First-principles data

cubic GaSr3O (Pm-3m, No. 221) was studied in PET-OMAD-S (machine-learned potential), where its K_0 equals 41 GPa. Within DFT (r2SCAN), CaMoN2 (P63/mmc) (remark: without LO-TO splitting) is found to have a maximum zone-center phonon frequency (no LO-TO splitting) of 775 cm⁻¹. Within MACE-MPA-0 (machine-learned potential), tetragonal PdCaSr2Ba (P4/mmm, No. 123) is found to have a heat of formation of -0.28 eV atom⁻¹. Within MACE-MPA-0 (machine-learned potential), monoclinic GaInS2Se (Cm, No. 8) (+2.25% (001) biaxial strain, out-of-plane dimension fixed) (remark: without LO-TO splitting) is found to have a maximum zone-center phonon frequency (no LO-TO splitting) of 304 cm⁻¹. Within DFT (r2SCAN), tetragonal Sc2InYTe2 (P4mm, No. 99) (under biaxial strain of +0.8% in the (001) plane) is found to have a cell volume per atom of 26.8 Å^3/atom. trigonal Ca2SrBaO2Te2 (P3m1, No. 156) was studied in hybrid DFT (HSE06), where its lowest optical phonon frequency at Γ (imaginary shown as negative) equals 47.14 cm⁻¹. trigonal PtWS3Se (P3m1, No. 156) was studied in hybrid DFT (HSE06) (remark: doubtful: it includes the strain energy of another functional's geometry), where its heat of formation equals -0.38 eV atom⁻¹. Be4TeSe3 (Amm2) was studied in PET-MAD-S 1.6 (machine-learned potential), where its cell volume per atom equals 19.4 Å^3/atom. Within hybrid DFT (HSE06), hexagonal Co5Nb (P-62m, No. 189) (remark: doubtful: the cell isn't fully relaxed) is found to have a calculated E_g of 0.00 eV. Within AM05, hexagonal BiLiSr (P-6m2, No. 187) is found to have a calculated E_g of 0.16 eV. Within r2SCAN50, monoclinic ScSbF6 (C2/m, No. 12) is found to have a calculated E_g of 8.78 eV. Within DFT (r2SCAN), AlV2C MAX phase (under biaxial strain of -1.5% in the (10-10) plane) is found to have a cell volume per atom of 11.6 Å^3/atom. Within DFT-PBEsol, tetragonal Ru2CaSiP (I4mm, No. 107) is found to have an average DOS within approximately ±0.2 eV of the Fermi level of 0.523 states/eV per atom, a G_H of 84.19 GPa, a Young's modulus (Voigt–Reuss–Hill average) of 209.4 GPa, a C11 of 273.2 GPa, a C12 of 110.2 GPa and a C13 of 79.47 GPa. Within Stillinger-Weber (force field), Cd5ZnSe3Te3 (P3m1) (remark: without LO-TO splitting) is found to have a maximum zone-center phonon frequency (no LO-TO splitting) of 290 cm⁻¹. Within DFT (r2SCAN), monoclinic Be2Si2PAs3 (C2, No. 5) is found to have a m_h* (harmonic average over directions) of 0.248 m0. Within hybrid DFT (HSE06), rhombohedral Al4BSb5 (R3m, No. 160) (remark: doubtful) is found to have a calculated E_g of 0.23 eV. monoclinic Zn4Au4Y2CaSr (C2/m, No. 12) was studied in DFT-PBEsol, where its ρ equals 8.695 g cm⁻³, its nearest-neighbor distance averaged over all atoms equals 2.772 Å, its a-axis length equals 16.71 Å, its cell parameter along the b axis equals 4.502 Å, its lattice parameter c equals 7.758 Å and its conventional-cell β equals 117.5 degrees. Within rVV10, monoclinic TiSe3 (P21/m, No. 11) (remark: without LO-TO splitting) is found to have a maximum zone-center phonon frequency (no LO-TO splitting) of 308 cm⁻¹. Measurements on Al0.5In0.5P (alloy, F-43m) find a smallest direct gap of 2.69 eV (film, 5 K). tetragonal AlInP2 (P-4m2, No. 115) (under biaxial strain of +1% in the (110) plane) was studied in BEEF-vdW, where its calculated E_g equals 1.52 eV. TaTiCN (P-6m2) was studied in DFT (r2SCAN), where its average DOS within approximately ±0.2 eV of the Fermi level equals 0.490 states/eV per atom, its spin polarization P close to the Fermi level equals -1.33 % and its largest single-site spin moment (m_max) equals 0.563 μ_B. Within optB86b-vdW, tetragonal Al4Ga2CuLa (P4/mmm, No. 123) (in the LaAuGa2Al4 lattice) is found to have an average DOS within approximately ±0.2 eV of the Fermi level of 0.279 states/eV per atom. In experiments on CuPd (Pm-3m), the band gap is 0 eV (metallic, no gap). Within DFT (LDA), hexagonal CuPd (P-6m2, No. 187) is found to have a calculated E_g of 0.00 eV. orthorhombic SnGe4Si (Imm2, No. 44) (under 1.5 GPa) was studied in MACE-MPA-0 (machine-learned potential), where its cell volume per atom equals 24.0 Å^3/atom. tetragonal Pb2ZrCGe2 (I-4m2, No. 119) was studied in DFT-PBEsol, where its heat of formation equals 0.74 eV atom⁻¹. Within MS1, Hf3TaNb2Au2 (I4mm) is found to have a calculated E_g of 0.00 eV. Within DFT (r2SCAN), orthorhombic CuIrHf (Cmcm, No. 63) is found to have a cell volume per atom of 16.1 Å^3/atom. Within DFT (r2SCAN), chalcopyrite MgSiP2 is found to have a heat of formation of -0.53 eV atom⁻¹. monoclinic ZnHgCdBeS4 (Pm, No. 6) was studied in PET-MAD-S 1.6 (machine-learned potential), where its lowest optical phonon frequency at Γ (imaginary shown as negative) equals 32.86 cm⁻¹. Within PET-MAD-S 1.6 (machine-learned potential), orthorhombic Au4HfSi (Cmmm, No. 65) is found to have a heat of formation of -0.16 eV atom⁻¹. Within rVV10, monoclinic MoBr3 (C2/m, No. 12) is found to have a highest Γ-point phonon frequency of the simulation cell of 282.1 cm⁻¹ and a largest single-site spin moment (m_max) of 1.553 μ_B. trigonal Nb2SrBa3O9 (P-3m1, No. 164) (under biaxial strain of -4.5% in the (10-10) plane) was studied in SevenNet-0 (machine-learned potential) (remark: without LO-TO splitting), where its maximum zone-center phonon frequency (no LO-TO splitting) equals 821 cm⁻¹. Within r2SCAN+rVV10, W3Se2Te4 (P-6m2) (-0.8% uniaxial strain along [0001]) (remark: without LO-TO splitting) is found to have a maximum zone-center phonon frequency (no LO-TO splitting) of 292 cm⁻¹.